Simulation summary

Compound & Symmetry & System & Method & Remark & Result & experiment \\
\hline
arsenic pentafluoride (AsF$_{5}$) & No. 87 & biaxially strained by +0.5% in the (001) plane & rev-vdW-DF2 & - & c-axis lattice parameter 3.874 Å; ρ$_{calc}$ 3.474 g cm⁻³; longest F bond length in the first coordination shell 1.937 Å; out-of-plane strain normal to (001) -0.034 % & - \\
LaNi$_{2}$P$_{2}$ & No. 139 & uniaxial [110] strain of -2% & DFT (PBE) & doubtful & c-axis lattice parameter 9.745 Å & unstrained LaNi2P2 (I4/mmm): a = 4.014, c = 9.647 Å (room-temperature powder XRD) \\
HfMoTe$_{4}$ & No. 187 & - & rev-vdW-DF2 & doubtful & c-axis lattice parameter 13.96 Å & - \\
Ga3V3N8 & P-6 & -1.6% uniaxial strain along [11-20] & DFT (PBEsol) & - & c-axis lattice parameter 3.142 Å; ρ$_{calc}$ 4.398 g cm⁻³; mean nearest-neighbour distance 1.788 Å; shortest V nearest-neighbour distance 1.729 Å; longest V bond length in the first coordination shell 1.866 Å; average transverse strain 0.584 % & - \\
calcium metatantalate (CaTa$_{2}$O$_{6}$) & No. 136 & biaxially strained by +0.8% in the (100) plane & DFT (PBE) & - & c-axis lattice parameter 9.709 Å; ρ$_{calc}$ 7.062 g cm⁻³; mean nearest-neighbour distance 2.040 Å; shortest Ta nearest-neighbour distance 2.008 Å; longest Ta bond length in the first coordination shell 2.028 Å; out-of-plane strain normal to (100) -0.874 % & - \\
Mo$_{4}$FeCoB$_{4}$ & No. 83 & biaxially strained by +2% in the (110) plane & DFT (PBE) & - & c-axis lattice parameter 3.247 Å; ρ$_{calc}$ 8.413 g cm⁻³; mean nearest-neighbour distance 2.130 Å; shortest Co nearest-neighbour distance 2.264 Å; longest Co bond length in the first coordination shell 2.317 Å; out-of-plane strain normal to (110) -1.391 % & - \\
trigonal Se & P3121 & +2% biaxial strain in the (0001) plane & r²SCAN+D3(BJ) & - & c-axis lattice parameter 4.980 Å; ρ$_{calc}$ 4.687 g cm⁻³; mean nearest-neighbour distance 2.377 Å; shortest Se nearest-neighbour distance 2.377 Å; longest Se bond length in the first coordination shell 2.377 Å; out-of-plane strain normal to (0001) -0.847 % & unstrained Se (A8, P3121): a = 4.35, c = 4.96 Å; unstrained Se (hexagonal-rhombohedral (grey, metallic), P3121): density = 4.82 g/cm³ \\
HfZrSi2O8 & I-4m2 & -1.2% uniaxial strain along [100] & DFT (PBE) & - & c-axis lattice parameter 6.041 Å; ρ$_{calc}$ 5.710 g cm⁻³; mean nearest-neighbour distance 1.717 Å; shortest O nearest-neighbour distance 1.636 Å; longest O bond length in the first coordination shell 1.639 Å; average transverse strain 0.220 % & - \\